First-principles data

compound	space group	case	theory	remark	result	experiment
chlorine trifluoride	Cmc2_1	-	PBEsol+D3	-	lowest optical phonon frequency at Γ (imaginary shown as negative) 30.43 1/cm	-
La2PdIrAl4	Amm2	-	DFT (PBEsol)	without LO-TO splitting	top zone-centre optical mode 337 1/cm	-
barium carbonate	R3m	under biaxial strain of +1% in the (0001) plane, other dimensions fixed	rev-vdW-DF2	-	strain energy 1.001 meV per atom; direction-averaged in-plane stress σ_ip (positive for tension) 1.633 GPa	-
Al5P3Sb2	R3m	-	DFT (PBEsol)	-	bulk modulus B_0 69 GPa	-
hexagonal FeGe	P6/mmm	-3.6% uniaxial strain along [1-100]	PBEsol+SOC	-	net magnetic moment μ 0.68 Bohr magnetons per atom	unstrained FeGe (cubic B20, P213): saturation moment per atom 0.5 μB
VRhCo4	F-43m	-	r2SCAN meta-GGA	doubtful	lowest optical phonon frequency at Γ (imaginary shown as negative) 128.5 1/cm	-
YAuO2	R-3m	-	r2SCAN meta-GGA	without LO-TO splitting	top zone-centre optical mode 658 1/cm	-
Al3BSb4	Amm2	-	DFT (PBEsol)	-	formation enthalpy 0.13 eV atom⁻¹	-
PtNi2Al	I-4m2	-	LDA (VWN)	-	electronic density of states near the Fermi level (within about 0.2 eV) 1.246 states/eV per atom; ⟨v_F⟩ 2.084 10⁵ m/s; maximum spin magnetic moment on a single atom 0.000 μ_B	-
Ga8TeSe7	P3m1	ε_[11-20] = +0.75%, uniaxial	MVS	-	calculated VBM–CBM gap 1.66 eV	-
cadmium oxide	I4/m	ε_[100] = +1.2%, uniaxial	DFT (PBEsol)	without LO-TO splitting	top zone-centre optical mode 540 1/cm	unstrained CdO (rocksalt, Fm-3m): highest zone-centre phonon 262 cm⁻¹ (infrared measurements)
Ag4PbSiS6	Cm	-	MS1	-	formation enthalpy -0.19 eV atom⁻¹	-
HfNb2C2	Immm	-	DFT (PBEsol)	-	longitudinal sound speed in the polycrystalline material 6.505 km/s; transverse wave speed c_T in a polycrystalline solid 3.813 km/s; Debye temperature from elastic constants 527.3 K	-
Cs2Li4PSb	Pmm2	-	HISS+SOC	-	lowest optical phonon frequency at Γ (imaginary shown as negative) 28.04 1/cm	-
Ni6Zn2N	Fm-3m	-	DFT (PBEsol)	-	electronic density of states near the Fermi level (within about 0.2 eV) 0.662 states/eV per atom; Voigt–Reuss–Hill shear modulus 66.84 GPa; Hill Young's modulus E_H 181.3 GPa; elastic stiffness coefficient c11 277.4 GPa; elastic stiffness coefficient c12 176.8 GPa; elastic stiffness coefficient c44 80.89 GPa	-
K2Mg2PAs	P4mm	-	vdW-DF3-opt2	-	calculated E_g (direct) 1.389 eV	-
CdMnTe2	Pmm2	-	r2SCAN+rVV10	not the ground state	formation enthalpy -0.52 eV atom⁻¹	-
ZrV2N3	P4/nmm	on the lattice of ZrTi2N3	r2SCAN meta-GGA	-	average nearest-neighbor distance 2.037 Å; average nearest-neighbor distance at the 6-coordinate V site 2.167 Å	-
NaMg2AlS4	I-42m	biaxially strained by +2.4% in the (100) plane	DFT-LDA	-	calculated VBM–CBM gap 2.93 eV	-
Ti2TaAl3	Cmmm	-	WC	-	electronic density of states near the Fermi level (within about 0.2 eV) 0.685 states/eV per atom	-
Cd4S2SeTe	R3m	ε_[1-100] = +0.75%, uniaxial	Stillinger-Weber (force field)	-	volume per atom 27.7 Å³/atom	-
La2Ir	P-3m1	-	HSE06 hybrid DFT	-	calculated VBM–CBM gap 0.00 eV	-
ZrPb2	Cmcm	-	DFT (PBEsol)	-	bulk modulus B_0 81 GPa	-
Mg2GeSe4	Fd-3m	under an applied pressure of 1.5 GPa	DFT (PBEsol)	without LO-TO splitting	top zone-centre optical mode 319 1/cm	-
beta-Mg3As2	P-3m1	-	PET-OMAD-S (machine-learned potential)	-	volume per atom 21.0 Å³/atom	Mg3As2 (Pn-3m): volume 22.70 Å³/atom (diffraction)
BaSrZnGe	Amm2	-	DFT (PBEsol)	doubtful	total EPC strength λ 0.576; 300 K electron mean free path 2.592 nm	-
CaYAg2Ga4	Amm2	-	HISS	-	calculated VBM–CBM gap 0.00 eV	-
gamma-TaNO	-	biaxially strained by -2.4% in the (001) plane	r2SCAN meta-GGA	-	volume per atom 13.0 Å³/atom	unstrained TaNO (C2/m): volume 13.51 Å³/atom (diffraction)
RhCd	P2_13	-	HSE06 hybrid DFT	-	volume per atom 16.9 Å³/atom	-
AlPO2S2	P1	-	WC	-	volume per atom 18.4 Å³/atom	-
wolframite-type magnesium tungstate	-	biaxially strained by +0.8% in the (001) plane	r2SCAN meta-GGA	-	strain energy 1.127 meV per atom; direction-averaged in-plane stress σ_ip (positive for tension) 2.039 GPa	-
FeCu2In4	I4/mmm	-	optB86b-vdW	not the ground state; doubtful: it includes the strain energy of another functional's geometry	formation enthalpy 0.14 eV atom⁻¹	-